Q: What does DFT (r2SCAN) give for Na2LiMoO3F3 (R3)?
A: The volume is 12.1 Å³/atom.

Task: estimate the DFT (r2SCAN) result for Bi₂SnZn (Pmmn) (ε_[001] = -2%, uniaxial).
Answer: volume 27.4 Å³/atom

Task: estimate the DFT (r2SCAN) result for Cd3ZnS3Te (P3m1) (-2% uniaxial strain along [11-20]).
Answer: volume 26.0 Å³/atom

Q: What does DFT (LDA) give for GeNb₂ (I4/mmm)?
A: The volume is 16.3 Å³/atom.

In experiments on FeTe (P63/mmc), the volume is 17.67 Å³/atom (diffraction).
Q: What does DFT (r2SCAN) give for FeTe (iron monotelluride) (Fm-3m) (remark: not the ground state; doubtful)?
A: The volume is 21.8 Å³/atom.

Task: estimate the Stillinger-Weber (force field) result for CdHgZn2Te4 (Cm) (-0.5% biaxial strain in the (001) plane).
Answer: volume 30.8 Å³/atom

Task: estimate the PET-MAD-S 1.6 (machine-learned potential) result for Ag3AlF8 (C222) (-1% uniaxial strain along [100]).
Answer: volume 15.1 Å³/atom

In the lab, unstrained Br6Cs2NaY (Fm-3m) shows a volume of 36.12 Å³/atom (diffraction).
Task: estimate the rSCAN result for elpasolite Br₆Cs₂NaY (Fm-3m) ((001) in-plane biaxial strain of +1.6%).
Answer: volume 37.1 Å³/atom

Q: What does hybrid DFT (HSE06) give for Ni₃P₂ (P-4m2) (ε_[100] = +1%, uniaxial)?
A: The volume is 11.8 Å³/atom.

Q: What does DFT (r2SCAN) give for RbLiCuAs (P21/m) (+2% biaxial strain in the (001) plane)?
A: The volume is 26.0 Å³/atom.

Task: estimate the DFT (r2SCAN) result for As₂OSr₄ (I4mm).
Answer: volume 27.6 Å³/atom

Task: estimate the DFT (PBEsol) result for ordered Ba₁.₅Sr₁.₂₅Ca₀.₂₅Mg (C2/m).
Answer: volume 45.8 Å³/atom

Task: estimate the DFT (PBEsol) result for cesium sodium scandium chloride double perovskite.
Answer: volume 28.3 Å³/atom

Measurements on SrC2 (I4/mmm) find a volume of 19.09 Å³/atom (diffraction).
Task: estimate the DFT (PBEsol) result for SrC2 (P-1) (started as P-1 (form 1)).
Answer: volume 18.6 Å³/atom

Q: What does rVV10 give for XeF3 (P21/c)?
A: The volume is 18.2 Å³/atom.

Q: What does MACE-MPA-0 (machine-learned potential) give for Cu₃Pd₅ (P6₃/mcm)?
A: The volume is 14.7 Å³/atom.

Q: What does PET-OMat-S (machine-learned potential) give for In₂LuNi (Cmcm)?
A: The volume is 20.3 Å³/atom.

Task: estimate the SevenNet-l3i5 (machine-learned potential) result for Ag₃CdTi₄Zr₄ (I4mm).
Answer: volume 19.7 Å³/atom

Q: What does r²SCAN+D3(BJ) give for Se₆SnTi₂ (C2/m)?
A: The volume is 24.1 Å³/atom.

Task: estimate the hybrid DFT (HSE06) result for MnZnZr₂ (P4/mmm) (P = 7.5 GPa).
Answer: volume 16.4 Å³/atom

Task: estimate the DFT (PBEsol) result for Cl₄Cu₂Mg (Aem2) (P = 1.5 GPa).
Answer: volume 20.4 Å³/atom

Q: What does DFT (PBEsol) give for ordered Cs₂Sr₀.₅Ca₀.₅MgBi₂ (C2)?
A: The volume is 41.7 Å³/atom.

Q: What does PET-OMat-S (machine-learned potential) give for CHf₂N (Pmm2)?
A: The volume is 12.1 Å³/atom.

Task: estimate the DFT (PBEsol) result for RhSi₂ (Fm-3m).
Answer: volume 14.9 Å³/atom